{"formula": "Ca2ZnY", "sg": "P4mm", "xc": "PET-OMAD-S (machine-learned potential)", "mean atomic volume [Å³ per atom]": 30.1}
{"formula": "hexagonal cadmium sulphide", "case": "uniaxially strained by -2.25% along [1-100], zero transverse strain", "xc": "r²SCAN", "remark": "without LO-TO splitting", "top zone-centre optical mode [cm-1]": 305, "experimental value": "CdS (F-43m): highest zone-centre phonon = 246 cm⁻¹ (film, 4.1 nm, 100 K, in situ resonant Raman)"}
{"formula": "Mn4Al3Si", "sg": "P4/mmm", "xc": "PET-OMat-S (machine-learned potential)", "lowest Γ-point phonon frequency excluding acoustic modes (imaginary reported as negative) [cm-1]": 124.8}
{"formula": "ordered In0.2Ga0.8P", "sg": "R3m", "xc": "PET-OMat-S (machine-learned potential)", "lowest Γ-point phonon frequency excluding acoustic modes (imaginary reported as negative) [cm-1]": 46.95}
{"formula": "Ti6Zn2As", "sg": "P-62m", "xc": "LDA", "remark": "doubtful: it includes the strain energy of another functional's geometry", "ΔEf [eV/atom]": -0.36}
{"formula": "Cd2GeSiN4", "sg": "I-4", "xc": "r²SCAN", "static dielectric constant κ": 11.2}
{"formula": "boron nitride", "sg": "Fmm2", "case": "shear strain of +4.5% between the [100] and [010] directions", "xc": "GW (G0W0@HSE06)", "calculated band gap [eV]": 5.44, "experimental value": "unstrained BN (hexagonal, P63/mmc): band gap = 6.4 eV (approximate)"}
{"formula": "CsMg4PAs2", "sg": "P4/mmm", "case": "under biaxial strain of -1% in the (100) plane", "xc": "MACE-MPA-0 (machine-learned potential)", "mean atomic volume [Å³ per atom]": 26.5}
{"formula": "CoCu2In2", "sg": "P3m1", "case": "pressurized to 16 GPa", "xc": "LDA (VWN)", "D(E) averaged from about 0.2 eV below to about 0.2 eV above EF [states/eV per atom]": 0.670, "max. atomic spin moment ms [μB]": 0.000}
{"formula": "CsRb3Sb2F10", "sg": "Amm2", "xc": "HSE", "remark": "doubtful: it includes the strain energy of another functional's geometry", "mixing energy relative to Rb2SbF5 and Cs2SbF5 in the Cmcm structure [meV atom⁻¹]": 3.144}
{"formula": "ZrSnPtS4Se2", "sg": "Cm", "xc": "LDA", "effective mass of electrons [m₀]": 0.68}
{"formula": "Zr4Au3In", "sg": "P4/mmm", "xc": "SevenNet-0 (machine-learned potential)", "polycrystalline shear modulus in the Voigt-Reuss-Hill approximation [GPa]": 12.39, "Young's modulus E in the Hill approximation [GPa]": 35.89, "C11 [GPa]": 128.7, "C12 [GPa]": 95.11, "C13 [GPa]": 115.5, "C33 [GPa]": 174.0}
{"formula": "KSrBi", "sg": "F-43m", "xc": "vdW-DF2", "ΔEf [eV/atom]": -0.76}
{"formula": "InGa2BP4", "sg": "R3m", "case": "under biaxial strain of -0.5% in the (0001) plane", "xc": "GW (G0W0@HSE06)", "calculated band gap [eV]": 1.11}
{"formula": "PtZrSe3Te", "sg": "P3m1", "case": "on the lattice of HfZrSe3Te", "xc": "r²SCAN+rVV10", "lowest Γ-point phonon frequency excluding acoustic modes (imaginary reported as negative) [cm-1]": 14.95}
{"formula": "LiYS2", "sg": "I41/amd", "case": "under biaxial strain of -1.6% in the (001) plane", "xc": "r²SCAN", "remark": "without LO-TO splitting", "top zone-centre optical mode [cm-1]": 323}
{"formula": "Pt6MgAl", "sg": "Fm-3m", "xc": "r²SCAN-L", "D(E) averaged from about 0.4 eV below to about 0.4 eV above EF [states/eV per atom]": 0.711}
{"formula": "HfZr2Ru3Fe3Si3", "sg": "Imm2", "xc": "TM", "ΔEf [eV/atom]": -0.66}
{"formula": "LiBeAs", "sg": "P63mc", "xc": "r²SCAN", "a-axis length [Å]": 3.854, "cell parameter along the c axis [Å]": 6.244, "ρ [g/cm³]": 3.757, "nearest-neighbor distance averaged over all atoms [Å]": 2.385, "experimental value": "LiBeAs (ZrSiS type, P4/nmm): density = 3.41 g/cm³ (single crystal)"}
{"formula": "HfScTa4", "sg": "F-43m", "xc": "PET-OMat-S (machine-learned potential)", "remark": "without LO-TO splitting", "top zone-centre optical mode [cm-1]": 203}
{"formula": "InAlBSb3", "sg": "Cm", "xc": "BLYP", "D(E) averaged from about 0.4 eV below to about 0.4 eV above EF [states/eV per atom]": 0.101}
{"formula": "wurtz-stannite Ag2CdSiS4", "xc": "PET-OMat-S (machine-learned potential)", "mean atomic volume [Å³ per atom]": 22.8}
{"formula": "BiGaSeO6", "sg": "P312", "xc": "HSE06+BSE", "refractive index at 589 nm including excitonic effects": 2.414}
{"formula": "YCd2AsO6", "sg": "R3", "xc": "SevenNet-0 (machine-learned potential)", "remark": "without LO-TO splitting", "top zone-centre optical mode [cm-1]": 683}